First-principles data

According to DFT (r2SCAN), a neutral vacant Sc site (VSc) in HfScN2 (R-3m, rhombohedral) (28-atom cell, chemical potentials of the pure elements) has a formation energy of 3.59 eV.
At the hybrid DFT (HSE06) level, a slab model of the (100) surface of MnScSi (~8 Å thick, indexed on the ordered crystal's axes, outermost Mn replaced by Cr) (remark: doubtful) shows a work function of 3.73 eV.
At the hybrid DFT (HSE06) level, Al4NiRh2Ir (10-10) (R-3m, rhombohedral) (slab thickness = 4.8 Å) shows a computed band gap of 0.00 eV.
According to DFT (PBEsol), In6Rh4Sc5Hf (Amm2, orthorhombic) has a formation energy of -0.68 eV per atom.
At the hybrid DFT (HSE06) level, neutral Al on the Ir site (AlIr) (next to 4 Al and 8 Ir) in ordered Ir3In0.5Al0.5 (P4/mmm, tetragonal) (32-atom simulation cell) shows a density of states within about 0.4 eV of the Fermi level of 0.696 states/eV per atom.
According to rVV10, a sheet of SiP (R3m) (4 layers) has a computed band gap of 0.55 eV. Experimentally, bulk SiP (Cmc21) has a band gap of 1.71 eV.
According to DFT (r2SCAN), neutral Mg on the Ag site (MgAg) (5-fold site) in Sn4Ag3MgBa2 (P-4m2, tetragonal) (30-atom simulation cell) has a mean outward shift of the defect site's first shell of neighbours of 0.089 Å and a largest shift of a host atom of 0.123 Å.
At the PET-OMAD-S (machine-learned potential) level, Ga2Ir2La (P4/nmm, tetragonal) shows a shear modulus (Hill average) of 22.01 GPa, a Young's modulus (Hill average) of 62.68 GPa, an elastic constant C11 of 174.2 GPa, an elastic constant C12 of 110.5 GPa, an elastic constant C13 of 118.0 GPa and an elastic constant C33 of 196.3 GPa.
According to DFT (PBEsol), W2P3 (C2/m, monoclinic) has an elastic Debye temperature of 444.4 K.
According to MS2, MnPdSrGe2 (I-4m2, tetragonal) has a density of states within about 0.4 eV of the Fermi level of 0.450 states/eV per atom, a spin polarisation near the Fermi level of 18.46 % and a largest spin moment on one atom of 3.683 μB.
At the DFT (LDA) level, the (110) surface of Ru3Pt5 (P4/mmm) (3.8 Å film) shows a work function of 5.71 eV.
At the HSE06+D3(BJ) level, a neutral vacant Se site (VSe) (site 1 of 4) in Pt3SnSe8 (P-3m1, trigonal) (36-atom simulation cell) shows a density of states within about 0.4 eV of the Fermi level of 0.173 states/eV per atom.
According to rMGGAC, neutral interstitial Br (Br_i) in Li5NBr2 (Immm, orthorhombic) (40-atom simulation cell) has a net spin moment of the cell of 1 μB and a largest spin moment on one atom of 0.600 μB.
According to DFT (LDA), Cd2ZnBe3Se3Te3 (P31m, trigonal) (remark: doubtful: it includes the strain energy of another functional's geometry) has a formation energy of -0.47 eV per atom.
According to DFT (r2SCAN), trizinc divanadate (R-3m, rhombohedral) has an elastic constant C33 of 244.0 GPa, an elastic constant C44 of 54.32 GPa, a Poisson's ratio (Hill average) of 0.329, a longitudinal speed of sound in a polycrystal of 6.505 km/s, a transverse speed of sound in a polycrystal of 3.284 km/s and an elastic Debye temperature of 492.5 K.
At the DFT (LDA) level, Ba3NF3 (010) (P21/m, monoclinic) (slab thickness = 8.0 Å) shows an electron affinity of 0.40 eV.
According to hybrid DFT (HSE06), Ni2Co2W3NbGe4 (Pm, monoclinic) has a density of states within about 0.4 eV of the Fermi level of 0.397 states/eV per atom and an energy of mixing from NbW3Ni4Ge4 and NbW3Co4Ge4 in the Pm structure of 19.25 meV/atom.
At the vdW-DF2 level, Te incorporated on the S sublattice (TeS) (site 1 of 4) in 6R-tantalum disulphide (sublattice concentration 1/16) (remark: doubtful: the cells may differ in a second way, such as a distortion that only some of them made, so their differences needn't come from the stated change) shows a density of states within about 0.4 eV of the Fermi level of 0.527 states/eV per atom.
At the DFT (r2SCAN) level, the (100) surface of BaSrCdPBi (Cmc21) (9.2 Å film) shows an ionization potential of 3.46 eV.
At the hybrid DFT (HSE06) level, InZnMg (11-20) (P-6m2, hexagonal) (slab thickness = 11.6 Å) shows a density of states within about 0.2 eV of the Fermi level of 0.353 states/eV per atom.
According to DFT (r2SCAN), GaAlIn2Zr4 (P4/mmm, tetragonal) has a density of states within about 0.4 eV of the Fermi level of 0.566 states/eV per atom and an energy of mixing from Zr2InAl and Zr2InGa in the P4/mmm structure of 3.524 meV/atom.
At the HSE06+D3(BJ) level, Ir substituting for Hf in HfS3 (P21/m) (12.5% Ir) shows a computed widest gap near the Fermi level of 1.201 eV, a computed gap between filled and empty levels of 0.426 eV, a net spin moment of the cell of 1 μB and a largest spin moment on one atom of 0.349 μB. When undoped HfS3 (monoclinic P2_1/m, P21/m) is measured, the band gap is 2.45 eV (single crystal, UV-VIS absorption).
According to PET-OMat-S (machine-learned potential), Al4La3Ge2 (C2/m, monoclinic) has a bulk modulus of 67 GPa.
According to PET-OMat-S (machine-learned potential), BiZnCu (110) (F-43m, cubic) (slab thickness = 8.7 Å) has a surface energy of 0.35 J/m².
At the DFT (r2SCAN) level, a neutral Zn vacancy in ZnGa2S2Te2 (P1) (35-atom cell, from the pure elements) shows a formation energy of 2.41 eV.
At the r2SCAN+SOC level, a neutral vacant Ge site (VGe) (site 10 of 10) in Ge10Si5C (P1, triclinic) (32-atom cell, chemical potentials of the pure elements) (remark: doubtful: it includes the strain energy of another functional's geometry) shows a formation energy of 2.55 eV.
According to MACE-MPA-0 (machine-learned potential), Ga incorporated on the As sublattice (GaAs) in MnY6As2 (P31m, trigonal) (sublattice concentration 1/6) has a substitution energy of 1.63 eV.
According to rVV10, a neutral vacant S site (VS) (site 1 of 4) in Mo3TiS8 (Pmm2, orthorhombic) (24-atom cell, chemical potentials of the pure elements) has a formation energy of 2.37 eV.
At the DFT (PBEsol) level, cubic perovskite potassium trifluoronickelate shows a largest spin moment on one atom of 1.478 μB. Experiment gives it an ordered moment of 2.2 μB (cubic, for Ni, 4.2 K).
According to DFT (PBEsol), MnCrVTi (P4mm, tetragonal) (remark: without LO-TO splitting) has a highest zone-center phonon frequency of 341 cm⁻¹.
According to HISS, NpNaCO5 (100) (Pmn21, orthorhombic) (slab thickness = 9.7 Å) has a largest spin moment on one atom of 1.553 μB.
According to r2SCAN+D3(BJ)-ATM+SOC, neutral Ge on the Sn site (GeSn) (site 2 of 2) in Sn2GeS3Se3 (P3m1, trigonal) (36-atom cell, chemical potentials of the pure elements) (remark: doubtful: it includes the strain energy of another functional's geometry) has a formation energy of 0.83 eV.